compound  space group  system  experiment  theory  result
ordered Ga<sub>0.25</sub>Al<sub>0.75</sub>N  R-3m, #166  -3% (0001) biaxial strain  -  HSE06+BSE  refractive index at 589 nm including excitonic effects 2.313
MgPb3Sn2Se6  C2/m  at 4 GPa  -  HSE  volume 26 Å³ per atom
lanthanum orthophosphate  I4<sub>1</sub>/a, #88  -  LaPO4 (P21/c): formation enthalpy = -1994 kJ/mol (powder, 298 K, oxide melt solution calorimetry)  r²SCAN  ΔH<sub>f</sub> -3.2 eV atom⁻¹
ordered Ga<sub>0.5</sub>Al<sub>0.5</sub>As  P3m1, #156  -  -  HSE  calculated bandgap energy 1.6 eV
K2Sn2Se5S  P1  -  -  r²SCAN  lattice parameter a 6.964 angstrom; lattice parameter b 7.033 angstrom; cell parameter along the c axis 8.023 angstrom; theoretical density 3.909 g/cm^3; mean nearest-neighbour distance 2.650 angstrom
TiAuIn  F-43m  +1% biaxial strain in the (001) plane  -  PET-OMAD-S+D3(BJ) (machine-learned potential)  volume 20 Å³ per atom
Ba<sub>3</sub>SrNb<sub>2</sub>O<sub>9</sub>  P-3m1, #164  uniaxial ε_[11-20] = +3%, ε<sub>⊥</sub> = 0  -  r²SCAN  calculated minimum vertical band gap 3.394 eV
ordered In<sub>0.25</sub>Al<sub>0.25</sub>Ga<sub>0.5</sub>As  I-4, #82  -  -  PET-OMat-S (machine-learned potential)  highest Γ-point phonon frequency of the simulation cell 325.9 cm-1; alloy formation enthalpy from the I-42m parent compounds InGa<sub>3</sub>As<sub>4</sub> and InAl<sub>3</sub>As<sub>4</sub> 0.897 meV per atom